Calculated properties

orthorhombic AlCo₄Fe₆Mn in Pmma, No. 51
functional: r2SCAN
volume: 11.8 Å³ per atom

rhombohedral N₁₂Pt₂Ti₁₃ in R3̄m, No. 166
functional: r2SCAN
volume: 10.2 Å³ per atom

Mg2Ti3Pt23 in P4/mmm
functional: r2SCAN
volume: 15.1 Å³ per atom

Ti4Ge3Sb5 in P-42m
functional: r2SCAN
volume: 19.6 Å³ per atom

rhombohedral AlCoFe₃Si₃ in R3, No. 146
functional: r2SCAN
volume: 11.2 Å³ per atom

monoclinic Dy₅O₁₂Os₂ in C2/m, No. 12
functional: r2SCAN
volume: 13.1 Å³ per atom

monoclinic GeO₄W in P2₁/c, No. 14
functional: r2SCAN
volume: 13.3 Å³ per atom

cubic Co₂MnTa in Fm3̄m, No. 225
functional: r2SCAN
volume: 13.2 Å³ per atom

tetragonal CoRhTeZn in P4̄m2, No. 115
functional: r2SCAN
volume: 18.6 Å³ per atom

monoclinic ordered BeSe₀.₃₇₅S₀.₆₂₅ in Cm, No. 8
functional: HSE06
volume: 15.3 Å³ per atom

Ca11Pt2Ge17O48 in P1
functional: HSE06
volume: 11.7 Å³ per atom

cation-ordered rock salt Li₃NbO₄
functional: HSE06
volume: 9.2 Å³ per atom
experiment: volume = 9.30 Å³/atom (295 K, diffraction)

orthorhombic S₂SnZn in Pnma, No. 62
functional: HSE06+D3
volume: 21.6 Å³ per atom

monoclinic AlGeLiN₄Si in Pc, No. 7
functional: r2SCAN
volume: 10.2 Å³ per atom

LiPd2ScTe2 in R-3m
functional: r2SCAN+rVV10
volume: 20.9 Å³ per atom

CuP3 in I-42d
functional: r2SCAN
volume: 17.1 Å³ per atom